| formula | symmetry | system | functional | remark | result | measured |
|---|---|---|---|---|---|---|
| open-framework Si (Si24) | Cmcm | -1.6% uniaxial strain along [010] | HSE06 | - | mean atomic volume 21.4 Å³/atom | unstrained Si (Fd-3m): volume = 20.02 Å³/atom (diffraction) |
| NiV | P2₁/m, no. 11 | -0.8% uniaxial strain along [010] | r2SCAN | - | lattice parameter along the a axis 2.482 Å; b lattice parameter 4.115 Å; cell length c 4.549 Å; crystal density 7.850 g/cm3; average nearest-neighbor distance 2.430 Å; shortest V–neighbor distance in the first coordination shell 2.430 Å | - |
| Al2GaN2As | P3m1 | - | PBEsol | - | formation energy per atom -0.64 eV/atom | - |
| AgCuSb | F4̄3m, no. 216 | -3% biaxial strain in the (001) plane | PBEsol | - | mean atomic volume 18.6 Å³/atom | - |
| vacancy-ordered double perovskite Cl₆Rb₂Sn | - | - | r2SCAN | - | mean atomic volume 29.1 Å³/atom | volume = 28.94 Å³/atom (diffraction) |
| Al4AsS3 | I4/mmm | - | SevenNet-0 (machine-learned potential) | without LO-TO splitting | top zone-centre optical mode 244 1/cm | - |
| ordered Cd₀.₄Hg₀.₆S₀.₂Te₀.₈ | Cm, no. 8 | -2.4% uniaxial strain along [010] | PBEsol0+SOC | - | computed E_g^dir 0.674 eV; strain energy per atom 2.889 meV per atom; σ_uniaxial (tensile > 0) -1.245 GPa | - |
| ordered Zr₀.₂₅Ti₀.₂₅Hf₀.₅O₂ | C222, no. 21 | - | HSE06 | - | computed E_g 4.61 eV | - |
| AlCaNi₃Zn | P2/m, no. 10 | - | PBEsol | - | longitudinal wave speed c_L in a polycrystal 5.730 km/s; S-wave velocity of the polycrystalline material 3.170 km/s; Debye temperature from elastic constants 430.9 K | - |
| Al₃Mg | I4/mmm, no. 139 | on the lattice of VAl3 | r²SCAN+rVV10 | - | mean density of states in a window of roughly ±0.2 eV centred on E_F 0.327 states/eV per atom; avg. Fermi velocity v_F 13.25 10⁵ m/s | - |
| Mg2ZnO3 | Pmmm | - | r²SCANh | - | computed E_g 4.07 eV | - |
| MoFeCoPb | F-43m | - | r²SCAN+rVV10 | - | magnetic moment per atom 0.76 μB per atom | - |
| Ga₂S₂Se₃ | Cm, no. 8 | - | HSE06+D3(BJ) | - | mean atomic volume 22.2 Å³/atom | - |
| AgMg₂Ni | P4/mmm, no. 123 | - | PBEsol+SOC | - | mean density of states in a window of roughly ±0.2 eV centred on E_F 0.457 states/eV per atom | - |
| Sr2CP2BrI | Cm | - | r2SCAN | - | formation energy per atom -1.16 eV/atom | - |
| Cd₂GeSe₄ | I4̄2m, no. 121 | +2.4% biaxial strain in the (001) plane | PBEsol | - | ε(0) 10.7 | - |